Task: estimate the LDA result for rock-salt InN (space group Fm-3m) (on the lattice of ScN).
Answer: G_H 157.8 GPa, isotropic Young's modulus in the Voigt–Reuss–Hill (VRH) scheme 409.9 GPa, elastic stiffness constant C11 581.3 GPa, elastic stiffness constant C12 219.0 GPa and elastic stiffness constant C44 143.9 GPa

Q: What does LDA give for orthorhombic SnPbO3 (space group #38) (biaxially strained by -1.2% in the (001) plane)?
A: The electron band mass is 0.28 m_0.

Task: estimate the PBEsol result for monoclinic ordered NiGe0.5Si0.5 (space group #4).
Answer: cell parameter a 4.586 Å, unit cell dimension b 4.525 Å, lattice parameter c 4.599 Å, D_calc 7.592 g cm⁻³, avg. NN distance r_NN 2.362 Å and ∠(a, c) of the conventional cell 91.32 degrees

Q: What does r2SCAN give for monoclinic HfWTi2Si4 (space group #6) (biaxially strained by +3% in the (010) plane)?
A: The cell parameter a is 5.157 Å, the unit cell dimension b is 3.590 Å, the lattice parameter c is 6.699 Å, the D_calc is 7.637 g cm⁻³, the avg. NN distance r_NN is 2.498 Å and the minimum first-shell coordination distance d_min of W is 2.590 Å.

Q: What does rev-vdW-DF2 give for hexagonal PbZnSe2 (space group #187) (remark: doubtful)?
A: The D_calc is 5.788 g cm⁻³ and the lattice parameter c is 17.48 Å.

Experimentally, TlS (I4/mcm) has a = 7.79, c = 6.79 Å (powder X-ray diffraction at room temperature) and a density of 7.62 g/cm³ (tetragonal).
Q: What does r2SCAN give for tetragonal thallium monosulfide (space group #140)?
A: The cell parameter a is 7.874 Å, the lattice parameter c is 6.898 Å, the D_calc is 7.344 g cm⁻³, the avg. NN distance r_NN is 2.778 Å, the minimum first-shell coordination distance d_min of Tl is 2.574 Å and the largest Tl–ligand distance in the first coordination shell is 3.449 Å.

Q: What does PBEsol give for SnSi5N8 (space group R-3m)?
A: The D_calc is 4.838 g cm⁻³, the avg. NN distance r_NN is 1.841 Å, the cell parameter a is 5.612 Å, the lattice parameter c is 14.01 Å and the average of the 6 shortest interatomic distances from the Sn site is 2.067 Å.

In the lab, unstrained LaCu2In (MnCu2Al type, Fm-3m) shows a = 6.845 Å.
Task: estimate the PBEsol result for cubic LaCu2In (space group #225) (ε_[111] = -3%, uniaxial).
Answer: cell parameter a 6.758 Å, D_calc 8.205 g cm⁻³, avg. NN distance r_NN 2.814 Å, minimum first-shell coordination distance d_min of In 2.782 Å, largest In–ligand distance in the first coordination shell 2.974 Å and ⟨ε_⊥⟩ 1.099 %

Task: estimate the SevenNet-l3i5 (machine-learned potential) result for rhombohedral ScIn2GaO6 (space group #146) (biaxially strained by -3% in the (10-10) plane).
Answer: average volume per atom 11.7 Å³/atom

Task: estimate the LDA (VWN) result for cubic BiI (bismuth(I) iodide) (space group #221) (remark: doubtful: it includes the strain energy of another functional's geometry).
Answer: total energy with respect to the C2/m structure 451.1 meV atom⁻¹

Q: What does HSE06@PBE give for β-Ge3N4 (space group P63/m)?
A: The theoretical E_g (direct) is 3.261 eV.

Q: What does CHGNet 0.3.0 (machine-learned potential) give for monoclinic Ti2NbVO8 (space group #12)?
A: The lowest ω_opt(Γ) (< 0 if imaginary) is -103.9 cm^-1.

Task: estimate the r2SCAN result for marcasite-type nickel diantimonide (biaxially strained by +1.6% in the (010) plane).
Answer: largest Sb–ligand distance in the first coordination shell 2.905 Å and strain perpendicular to the (010) plane -0.763 %

As measured, unstrained BaAl2Si2 (Pnma) has a volume of 23.16 Å³/atom (298 K, diffraction).
Q: What does PBE give for orthorhombic BaAl2Si2 (space group #62) (biaxially strained by -1.5% in the (001) plane)?
A: The average volume per atom is 22.9 Å³/atom.

Q: What does PBEsol give for tetragonal Ga6P5As (space group #115) (ε_[100] = +1%, uniaxial)?
A: The electron band mass is 0.32 m_0.

Q: What does PBE+D3(BJ) give for trigonal ordered In0.25Ga0.75Se0.75S0.25 (space group #156) (biaxially strained by +1.6% in the (0001) plane)?
A: The strain perpendicular to the (0001) plane is -1.157 %.

Q: What does PBE give for RbAlO2 (space group Fd-3m) (+3% biaxial strain in the (110) plane, other dimensions held) (remark: doubtful)?
A: The hole conductivity effective mass (directional harmonic mean) is 1.577 m_0 and the E_strained − E_unstrained is 18.80 meV atom⁻¹.

Experimentally, GaAlO3 (alloy, R-3c) has a band gap of 6.45 eV (film, XPS energy-loss onset).
Task: estimate the RPBE result for β-GaAlO3 (space group #12).
Answer: theoretical E_g (direct) 3.091 eV

Task: estimate the PET-OMAD-S+D3(BJ) (machine-learned potential) result for rhombohedral ZnSiN2 (zinc silicon nitride) (space group #160).
Answer: G_H 96.17 GPa, isotropic Young's modulus in the Voigt–Reuss–Hill (VRH) scheme 247.1 GPa, elastic stiffness constant C11 346.4 GPa, elastic stiffness constant C12 116.6 GPa, elastic stiffness constant C13 102.2 GPa and elastic stiffness constant C33 387.6 GPa

Task: estimate the rev-vdW-DF2 result for a sheet of GaTe (+1.5% biaxial strain in its plane).
Answer: conduction band minimum below the vacuum level 4.05 eV

Task: estimate the PBE result for orthorhombic CeSi (cerium monosilicide) (space group #62) (ε_[010] = -2%, uniaxial).
Answer: D(E) averaged from about 0.2 eV below to about 0.2 eV above E_F 2.801 states/eV per atom, DOS spin polarization near E_F 53.12 %, maximum site-projected spin moment 0.644 μB, E_strained − E_unstrained 2.849 meV atom⁻¹ and axial stress under uniaxial loading (tensile positive) -1.997 GPa

Q: What does r²SCAN+D4 give for orthorhombic SiS2 (space group Ibam) (+0.8% biaxial strain in the (001) plane)?
A: The static dielectric constant is 4.9.

Q: What does r2SCAN give for tetragonal Co2NiSi6 (space group #139)?
A: The ΔH_f is -0.43 eV per atom.

Task: estimate the SevenNet-l3i5 (machine-learned potential) result for tetragonal Sr2MnFeO6 (space group #123) ([110], [001] shear strain component = +0.75%).
Answer: E_strained − E_unstrained 0.159 meV atom⁻¹ and shearing stress 0.576 GPa

Q: What does TPSS give for tetragonal KNiPS4 (space group #136) (remark: doubtful)?
A: The hole conductivity effective mass (directional harmonic mean) is 4.592 m_0.

Q: What does PBEsol give for tetragonal LaNi2Ge2 (space group #139)?
A: The average volume per atom is 16.9 Å³/atom.

Q: What does GFN1-xTB (tight binding) give for tetragonal RuCo2NiSi8 (space group #123) (4 GPa)?
A: The average volume per atom is 14.3 Å³/atom.

Task: estimate the PBE result for Cu3Mn2Sb4 (space group P63/mmc).
Answer: average volume per atom 18.5 Å³/atom

Q: What does PBEsol give for monoclinic YInSc5N7 (space group #8) (biaxially strained by -2% in the (001) plane)?
A: The E_strained − E_unstrained is 13.45 meV atom⁻¹ and the average of the two in-plane principal stresses (tension taken as positive) is -9.239 GPa.

Q: What does GW (G0W0@PBE) give for InAl2N3 (space group Immm) (on the lattice of GaAl2N3)?
A: The theoretical bandgap is 4.38 eV.

Q: What does LAK give for monoclinic ordered Ge1.5Si1.5N4 (space group #5) (biaxially strained by +2% in the (010) plane) (remark: doubtful)?
A: The hole conductivity effective mass (directional harmonic mean) is 1.458 m_0.

Q: What does LDA give for monoclinic HfPtS4 (space group #10) (biaxially strained by -3.6% in the (100) plane) (remark: doubtful)?
A: The electron band mass is 0.63 m_0.